DFT results

SevenNet-0+D3(BJ) (machine-learned potential) predicts that ZnGeN$_{2}$ (R3m, No. 160) has an elastic constant C$_{44}$ of 57.73 GPa.
GFN1-xTB (tight binding) gives PtCu$_{6}$ (R-3m, No. 166) a cell volume per atom of 14 Å³/atom.
DFT (PBEsol) predicts that TaNbCN (R3m, No. 160) (ε$_{biax}$ = -2% in the (10-10) plane) has a cell volume per atom of 11 Å³/atom.
LAK gives ordered Ta$_{0.5}$Nb$_{0.5}$Bi (Pc, No. 7) (remark: doubtful: it includes the strain energy of another functional's geometry) a ΔE$_{f}$ of 0.6 eV atom⁻¹.
DFT (PBE) gives beta-Ge$_{3}$N$_{4}$ (ε$_{biax}$ = +1% in the (0001) plane) a lattice parameter a of 8.239 Å, a cell length c of 3.110 Å, a calculated density of 4.976 g/cm^3, a mean nearest-neighbour (NN) spacing of 1.868 Å, a shortest Ge nearest-neighbour distance of 1.867 Å and a maximum first-shell bond length around germanium of 1.883 Å. Measurements on unstrained Ge3N4 (hexagonal) find a density of 5.25 g/cm³ (powder, 298 K). Measurements on unstrained Ge3N4 (β, P63/m) find a = 8.028, c = 3.077 Å.
r2SCAN meta-GGA predicts that Ba3SrTa2O9 (P63/mmc) (-0.8% biaxial strain in the (10-10) plane) has a cell length c of 15.77 Å, a calculated density of 6.738 g/cm^3, a mean nearest-neighbour (NN) spacing of 2.160 Å, a shortest Ba nearest-neighbour distance of 2.773 Å and a maximum first-shell bond length around barium of 3.050 Å. Measurements on unstrained Ba3SrTa2O9 (P63/mmc) find a = 6.079, c = 15.32 Å (diffraction).
PET-OMat-S (machine-learned potential) gives CrMnS$_{4}$ (Cmmm, No. 65) (remark: not the ground state) a softest optical mode frequency at q = 0 (negative if unstable) of -160.4 cm^-1.
DFT-LDA gives In$_{2}$GaAlO$_{6}$ (Cm, No. 8) (+4.5% [001]/[010] shear strain) a theoretical energy gap of 1.8 eV.
DFT (PBEsol) predicts that Co$_{3}$Ni$_{3}$Cd$_{2}$N$_{2}$ (Pmmm, No. 47) (uniaxially strained by +1.5% along [100]) has a cell volume per atom of 11 Å³/atom.
DFT (PBEsol) gives InB$_{5}$N$_{2}$Sb$_{4}$ (P3m1, No. 156) a ΔE$_{f}$ of 0.5 eV atom⁻¹.
MACE-MPA-0 (machine-learned potential) gives GaP a bulk modulus B of 80 GPa. Measurements on GaP (F-43m) find a bulk modulus of 88.7 GPa (zincblende).
DFT (PBEsol) gives delafossite PdCoO$_{2}$ (-4.5% axial strain along [1-100] at fixed cross-section) a theoretical energy gap of 0.0 eV. Experimentally, unstrained PdCoO2 (delafossite, R-3m) has a band gap of 0 eV (metallic, no gap).
MS2 predicts that CdMn$_{3}$Se$_{4}$ (P-3m1, No. 164) (1.5 GPa) has a theoretical energy gap of 0.6 eV.
DFT-LDA predicts that LiCa$_{2}$LaTi$_{4}$O$_{12}$ (I4/mmm, No. 139) (16 GPa) has a cell volume per atom of 10 Å³/atom.
DFT (PBEsol) gives NiAs$_{2}$ (C2/c, No. 15) (uniaxially strained by +1% along [001]) a maximum first-shell bond length around arsenic of 2.487 Å and an average lateral strain of -0.267 %.
rSCAN gives Hf$_{2}$W$_{3}$N$_{5}$ (I4/mmm, No. 139) (remark: doubtful) a mean density of states in a window of roughly ±0.2 eV centred on E$_{F}$ of 0.381 states/eV per atom.